Simulation summary

Calculations on Fr2Li2P2S6 (C2/m) with r2SCAN+rVV10 yield an average QTAIM atomic volume of Fr of 43.5 Å3, an average QTAIM atomic volume of Li of 3.9 Å3, an average QTAIM atomic volume of P of 11.2 Å3 and an average QTAIM atomic volume of S of 35.7 Å3.

Calculations on Na1 S2 Tl1 (R-3m, #166) with r²SCAN yield an in-plane electron effective mass m*ab of 0.39 m_e and a c-axis electron effective mass of 0.55 m_e.

With r2SCAN+U, we obtain for ZnNiSnO(PO4)2 (Pnma) a shortest P–O bond length of 1.52 Å, a shortest Sn–O bond length of 1.98 Å, a shortest Zn–O bond length of 2.03 Å and a shortest Ni–O bond length of 2.04 Å.

With r2SCAN+U, we obtain for natrochalcite-type RbCu2H3Se2O10 a Weiss temperature θW of 2.6 K.

Calculations on Cu1 F8 Mg2 Na1 (Cmmm, #65) with r2SCAN shifted to the HSE06 gap yield a direct absorption onset at α = 1 μm⁻¹ of 3.52 eV, a theoretical excess of the optical onset over the energy gap of 0.14 eV, a direct absorption onset at α = 10 μm⁻¹ of 3.87 eV, a direct absorption coefficient at 589 nm of 0.00 per μm and a photovoltaic efficiency limit of a 0.5 μm film from direct optical transitions of 0.9 %.

Calculations on In1 La2 Pd3 Zn4 (P-4m2, #115) with r²SCAN yield a ħω_p of 4.40 eV, a root-mean-square Fermi velocity of 5.01 ×10⁵ m/s, a ρλ of 14.0 ×10⁻¹⁶ Ω m², a minimum plasma frequency of 3.09 eV, a maximum plasma frequency of 4.92 eV and a ρ0λ along the best axis of 11.3 ×10⁻¹⁶ Ω m².

Calculations on Pd8Sb2As (C2/m) with r²SCAN yield a mean imaginary part of the interband dielectric function from 800 to 2500 nm of 38.

With r²SCAN, we obtain for Ag3 Ti4 (I4/mmm, #139) a resistivity × MFP, worst axis of 17.5 ×10⁻¹⁶ Ω m².

With r²SCAN, we obtain for KSr2IO6 (P21/c) an energy spacing of the two uppermost valence bands of 0.00 eV.

With r2SCAN+rVV10, we obtain for Bi2Se3 (P21/m) a compression modulus of 31 GPa. In experiments on Bi2Se3 (rhombohedral tetradymite, R-3m), the bulk modulus is 53 GPa (300 K, high-pressure powder XRD).

Calculations on Fe1 Np1 O8 Sc2 (Cmmm, #65) with HSE yield a theoretical minimum direct band gap of 2.50 eV and a theoretical band-gap energy (incl. SOC) of 2.30 eV.

With r2SCAN+rVV10 shifted to the HSE06 gap, we obtain for C13H16FNO (P21, #4) a refractive index at 589 nm at 31° to the c axis of 1.63, a refractive index n along [010] at λ = 589 nm of 1.75 and a refractive index at 589 nm in a direction 32° from the a axis of 1.79.

With r²SCAN, we obtain for Pd3 Sc2 Sn1 (P-3m1, #164) a shortest Sc–Pd bond length of 2.80 Å and a shortest Pd–Sn bond length of 2.82 Å.

With r²SCAN, we obtain for LiScIn4S8 (R3m) a ΔHf of -1.12 eV/atom.

Calculations on As2 Au2 K3 Na1 (Pm, #6) with r2SCAN+rVV10 yield an electron band mass of 0.29 m_e.

With r2SCAN+rVV10, we obtain for I4 Zr1 (C2/c, #15) a Zr 4d electron count per atom (filled states) of 2.7, an I 5p electron count per atom (filled states) of 5.2 and a barycentre of the filled part of the I 5p band referenced to the valence band edge Ev of -1.62 eV.

With r²SCAN, we obtain for As5 La3 O12 (I-43m, #217) a conduction-band density-of-states effective mass of 1.4 m_e, an effective density of states in the conduction band at 300 K of 4.3e+19 cm^-3, a gap to the next-higher conduction band of 0.43 eV, a mh* of 14 m_e, a hole density-of-states effective mass of 15 m_e and a VB effective density of states at 300 K of 1.4e+21 cm^-3.

Calculations on As2 Nb1 Si2 Ti1 (P4mm, #99) with r²SCAN yield a magnitude of CQ(Nb) of 24.7 MHz, a highest ν_NQR(Nb) of 4.11 MHz, an electric field gradient Vzz at Si of -4.07 ×10²¹ V/m² and a quadrupole asymmetry parameter for silicon of 0.12.

With r2SCAN with spin–orbit coupling, we obtain for Ba4 Mo2 Na2 O11 (Amm2, #38) a valence-band spin splitting of 0.00 meV, a coefficient α of the SOC-induced valence-band spin splitting of 0.05 eV Å, a conduction-band spin splitting of 5 meV and a SOC-induced spin-splitting parameter α (conduction band) of 0.08 eV Å.

With r²SCAN, we obtain for Hf5 Rh4 Ru1 (P4/mmm, #123) a density of states at the Fermi energy including spin-orbit interaction of 0.78 per eV per atom and a cohesion energy calculated with SO coupling of 6.60 eV/atom.

Calculations on P4 Pa3 (I-43d, #220) with r²SCAN yield an electric field gradient Vzz at P of -0.63 ×10²¹ V/m² and a quadrupole asymmetry parameter for phosphorus of 0.00.

Calculations on Ir1 K2 Li2 O4 (C2/m, #12) with HSE yield a maximum absolute site-projected moment within Ir spheres of 0.52 μ_B.

Calculations on BaBi2 (P21/m) with r2SCAN+rVV10 yield an interband imaginary permittivity ε″ at 3 eV of 13 and an interband imaginary permittivity ε″ at 5 eV of 5.4.

With r²SCAN, we obtain for Y12ScIn3 (P4/mmm) a DOS at EF of 0.83 per eV per atom.